Nb2TiVO8 (Pmmm); PET-OMat-S (machine-learned potential); V/N 11.6 Å³/atom
tetragonal AgHf2 (I4/mmm, #139); PBEsol; V/N 19.9 Å³/atom
tetragonal ZnNiLa2Sb4 (P-4m2, #115), under 4 GPa; MACE-MPA-0 (machine-learned potential); V/N 24.0 Å³/atom
orthorhombic Sn2CSi (Pmm2, #25); PBE; V/N 21.4 Å³/atom
cubic NiFe (Pm-3m, #221); r2SCAN; V/N 11.5 Å³/atom; vs lab value: NiFe (P4/mmm): volume = 11.49 Å³/atom (diffraction)
wurtzite indium antimonide; PBEsol; V/N 34.6 Å³/atom; vs lab value: InSb (F-43m): volume = 34.12 Å³/atom (diffraction)
monoclinic Ni4Pt3Fe5 (Pm, #6), (001) plane strained biaxially by +2.4%; EAM (force field); V/N 11.9 Å³/atom
cubic AlMn2Nb (Fm-3m, #225); SevenNet-0 (machine-learned potential); V/N 13.5 Å³/atom